| Formula | Symmetry | System | Theory | Theoretical min. direct gap [eV] | measured |
|---|---|---|---|---|---|
| trigonal HfSiC₂ | P3m1 | - | DFT (LDA) | 1.246 | - |
| SnGeSTe | R3m | (11-20) surface, 6.2 Å film | DFT (LDA) | 0.480 | - |
| In3PAs2 | C2221 | (110) surface, 11.4 Å film | HSEsol | 1.577 | bulk In3PAs2 (alloy, F-43m): band gap = 0.7 eV (0 K, transmission edge and photoluminescence) |
| Cd2HgZn2S5 | R3m | - | HSE03 | 1.451 | - |
| (1 0 0)-oriented rutile GeO₂ surface | - | thickness t = 6.6 Å | HSE06@PBE | 4.087 | bulk GeO2 (rutile, P42/mnm): band gap = 4.68 eV |
| orthorhombic InI | Cmcm | - | HSE06@PBE | 1.660 | - |
| M'-YTaO4 | P2/c | (010) surface, 16.6 Å film | HSE06@PBE | 6.110 | bulk YTaO4 (C2/c): optical gap = 5.0 eV (single crystal, absorption edge from Tauc plots of polarized transmittance) |
| rhombohedral Mg₅S₄Te | R-3m | - | RPBE | 1.135 | - |